Calculated properties

barite-type lead sulphate
functional: vdW-DF-cx
calculated lowest direct bandgap: 4.40 eV

CaB3O3(OH)5·4H2O [P21/c]
functional: r2SCAN+D4
cell length a: 8.274 angstrom
cell length b: 11.943 angstrom
c lattice constant: 10.522 angstrom
lattice parameter β: 114.33 deg

NaH [Fm-3m]
functional: vdW-DF-cx
volume: 14 Å³/atom
lab value: volume 14.53 Å³/atom (diffraction)

Os2Si3 [Pbcn]
functional: RPBE
cell length a: 11.281 angstrom
cell length b: 9.056 angstrom
c lattice constant: 5.644 angstrom
lab value: a = 11.094, b = 8.927, c = 5.551 Å (diffraction, on the paper's own axes)

cubic scandium(III) oxide [Ia3̄, no. 206]
functional: LAK
calculated lowest direct bandgap: 4.56 eV
lab value: band gap 6.0 eV (approximate)

hcp erbium metal
functional: LDA
remark: 4f moments left out
spin moment per Er atom: 0.00 μB
lab value: ordered moment 9 μB (hcp, for Er, neutron diffraction)

cubic sodium chlorate
functional: r2SCAN0
volume: 14 Å³/atom
lab value: volume 14.18 Å³/atom (diffraction)

hcp osmium
functional: BEEF-vdW
longitudinal velocity of sound: 5.75 km/s
transverse speed of sound: 3.42 km/s
Debye temp.: 464 K
lab value: longitudinal speed of sound 5750 m/s (polycrystal, 293 K), transverse speed of sound 3.34 km/s (hcp), Debye temperature 500 K (0 K)

Ca3Fe2Si3O12 [Ia-3d]
functional: r2SCAN+D4
remark: in its own antiferromagnetic order
total magnetic moment per atom: 0.0 Bohr magnetons per atom

cubic silicon diarsenide
functional: OFR2
volume: 18 Å³/atom
lab value: volume 18.21 Å³/atom (diffraction)

orthorhombic zinc monoantimonide
functional: r2SCAN+D3
calculated lowest direct bandgap: 0.72 eV

InF3 [R-3c]
functional: revPBE
cell length a: 5.753 angstrom
c lattice constant: 14.645 angstrom
lab value: a = 5.419, c = 14.43 Å (VF3 type)

Na₃Li(SO₄)₂·6H₂O [R3c, no. 161]
functional: vdW-DF-cx
volume: 10 Å³/atom

chromium heminitride [P3̄1m, no. 162]
functional: AM05
volume: 9 Å³/atom
lab value: volume 9.97 Å³/atom (diffraction)

mercury(I) fluoride [I4/mmm, no. 139], structure relaxed with r2SCAN+rVV10
functional: RPA
atomisation energy per atom: 1.82 eV per atom

hexaindium heptasulfide [P2₁/m, no. 11]
functional: r²SCAN
volume: 23 Å³/atom
lab value: volume 22.86 Å³/atom (diffraction)

scheelite calcium tungsten oxide
functional: LDA
remark: the highest of several in any direction
LO(Γ) frequency: 899 cm⁻¹

Ni2TiIn [Fm-3m]
functional: PET-OMATPES (a learned potential that was trained on r2SCAN), at its own relaxed structure and not DFT's
volume: 14 Å³/atom

PbAlO(BO3) [Pnma]
functional: optB86b-vdW
polycrystalline shear modulus G: 50.3 GPa
isotropic Young's modulus: 126 GPa
effective isotropic Poisson ratio: 0.255
elastic stiffness coefficient c11: 87.4 GPa
elastic stiffness coefficient c12: 36.3 GPa
elastic stiffness coefficient c13: 88.4 GPa

β-lead(IV) oxide [P4₂/mnm, no. 136]
functional: MS2
calculated bandgap energy: 0.0 eV
lab value: optical gap 1.7 eV (β)

hcp yttrium
functional: r²SCAN
atomisation energy per atom: 4.12 eV per atom
lab value: cohesive energy 424.7 kJ/mol (sublimation enthalpy at 298 K)

perovskite potassium trifluorozincate [Pm3̄m, no. 221]
functional: PBE0
remark: of the electrons alone, at long wavelengths
index of refraction (n): 1.47
linear birefringence: 0.000
lab value: refractive index 1.53 (at 589 nm)

trippkeite (copper(II) metaarsenite)
functional: r2SCAN+D4
calculated bandgap energy: 1.6 eV

K₂PdSe₁₀ [Pbam, no. 55]
functional: revTPSS
formation energy per atom: -0.4 eV per atom

mullite-type BiMn₂O₅
functional: PBEsol
polycrystalline shear modulus G: 74.3 GPa
isotropic Young's modulus: 193 GPa
effective isotropic Poisson ratio: 0.296
elastic stiffness coefficient c11: 183 GPa
elastic stiffness coefficient c12: 113 GPa
elastic stiffness coefficient c13: 102 GPa

K₃Ta₂AsSe₁₁ [Cc, no. 9]
functional: MS2
cell length a: 14.958 angstrom
cell length b: 13.229 angstrom
c lattice constant: 9.977 angstrom
lattice parameter β: 99.41 deg

L12 YPd3 [Pm-3m]
functional: r²SCAN
cell length a: 4.102 angstrom
lab value: a = 4.076 Å (ordered Cu3Au type)

D88 pentatitanium trisilicide
functional: r2SCANh
bulk elastic modulus: 155 GPa
lab value: bulk modulus 140 GPa (single crystal, Hill average of elastic constants measured by resonance)

Cs3As [P63cm], on the r2SCAN+rVV10 structure
functional: HISS
calculated bandgap energy: 0.8 eV

Heusler Co2FeGe [Fm-3m]
functional: r2SCANh
spin moment per Co atom: 1.58 μB
spin moment per Fe atom: 3.24 μB
lab value: ordered moment 2.56 μB (for Fe, 5 K, powder neutron diffraction)

alunite (KAl₃(SO₄)₂(OH)₆)
functional: vdW-DF-cx, Reuss's bound, as under hydrostatic pressure
bulk elastic modulus: 55 GPa

Ti₂InC [P6₃/mmc, no. 194]
functional: revPBE
polycrystalline shear modulus G: 93.9 GPa
isotropic Young's modulus: 224 GPa
effective isotropic Poisson ratio: 0.192
elastic stiffness coefficient c11: 273 GPa
elastic stiffness coefficient c12: 62.3 GPa
elastic stiffness coefficient c13: 48.2 GPa